First-principles data

compound, space group, system, method, remark, atomic volume [Å³/atom], observed
CaYFe2O5, P4/mmm, -, DFT-PBEsol, -, 11.1, -
tetragonal Ni₃IrCa₂P₄, "P4̄m2, No. 115", at 4 GPa, DFT-PBEsol, -, 14.0, -
rhombohedral As₂S₂Te, "R3m, No. 160", -, rev-vdW-DF2, -, 22.7, -
rhombohedral InScSeTe₂, "R3̄m, No. 166", -, r2SCAN+D3(BJ), -, 28.5, -
monoclinic RhSiS, "P2₁/c, No. 14", -, SCAN, -, 15.4, -
LiPdAu3C6N6, P312, -, DFT-r2SCAN, -, 15.9, -
rhombohedral KBrF₂, "R3̄m, No. 166", -, SCAN, -, 23.1, -
trigonal Co₂TiSi₆, "P3̄m1, No. 164", under biaxial strain of -3% in the (112̄0) plane, PET-OMat-S (machine-learned potential), -, 13.7, -
trigonal Ga₂AlIn₃P₃Sb₃, "P31m, No. 157", "P31m-type order, 67% pairs of dissimilar atoms", DFT-r2SCAN, -, 27.3, -
cubic perovskite VBaO₃, -, -, DFT-r2SCAN, -, 12.2, -
monoclinic Pt₂HfNbS₈, "C2/m, No. 12", -, rVV10, -, 20.4, -
orthorhombic Pd₅SrGe₂, "Immm, No. 71", under biaxial strain of +2.4% in the (001) plane, PET-OMat-S (machine-learned potential), -, 18.8, -
monoclinic Se₂S, "P2₁, No. 4", at 4 GPa, PET-OMAD-S+D3(BJ) (machine-learned potential), doubtful, 19.8, -
beta-WB, "Cmcm, No. 63", under biaxial strain of +2.4% in the (001) plane, DFT-HSE06, -, 10.6, unstrained WB (I41/amd): volume = 10.27 Å³/atom (diffraction)
tetragonal Au₂PtCd₃, "P4/mmm, No. 123", -, DFT-PBEsol, -, 17.7, -
orthorhombic Sc₃SiS₂, "Immm, No. 71", under biaxial strain of +1% in the (001) plane, r2SCAN+D3(BJ), -, 18.6, -
tetragonal Au₃FeTi₄, "P4/mmm, No. 123", under biaxial strain of -1.5% in the (110) plane, DFT-PBEsol, -, 15.2, -
tetragonal La₂SmO₄Cl, "P4/mmm, No. 123", -, DFT-HSE06, -, 18.9, -
tetragonal GaZnCo₂Pt₂Hf₂, "P4̄m2, No. 115", +1.5% uniaxial strain parallel to [110], MACE-MPA-0 (machine-learned potential), -, 15.0, -
rhombohedral Sc₂SbTe, "R3̄m, No. 166", -, DFT (LDA), -, 24.0, -
rhombohedral Al₂Ga₅As₃Sb₄, "R3m, No. 160", -, SevenNet-0 (machine-learned potential), -, 27.3, -
orthorhombic Ga₂AuBa, "Cmcm, No. 63", -, HSE12s, -, 25.2, -
hexagonal GaBN₂, "P6̄m2, No. 187", at 4 GPa, PET-MAD-S 1.6+D3(BJ) (machine-learned potential), -, 11.1, -
ZnAl2SnN4, Pm, -1% biaxial strain in the (001) plane, PET-MAD-S 1.6 (machine-learned potential), -, 11.8, -
trigonal CoMnCsCl₆, "P312, No. 149", -, DFT-PBEsol, -, 28.2, -
monoclinic C₅FeO₅, "C2/c, No. 15", at 1.5 GPa, PET-OMat-S+D3(BJ) (machine-learned potential), -, 14.0, C5FeO5 (C2/c) at ambient pressure: volume = 16.01 Å³/atom (diffraction)
rhombohedral InNi₂PtSc₄, "R3̄m, No. 166", -, MACE-MPA-0 (machine-learned potential), -, 18.1, -
orthorhombic ZnCu₂GeSe₄, "Ama2, No. 40", -, DFT-r2SCAN, -, 21.8, ZnCu2GeSe4 (I-42m): volume = 21.73 Å³/atom (diffraction)
orthorhombic PdNi₅Ge₃, "Amm2, No. 38", -, DFT-PBEsol, -, 12.2, -
In6WO12, R-3, +2.4% uniaxial strain along [0001], PET-OMAD-S (machine-learned potential), -, 12.5, unstrained In6WO12 (R-3): volume = 12.19 Å³/atom (diffraction)
B27-TiB, -, under biaxial strain of +2.4% in the (010) plane, DFT-PBEsol, -, 10.8, unstrained TiB (Pnma): volume = 10.67 Å³/atom (diffraction)
tetragonal SnCdN₂, "I4₁/amd, No. 141", -, DFT-PBEsol, -, 12.9, -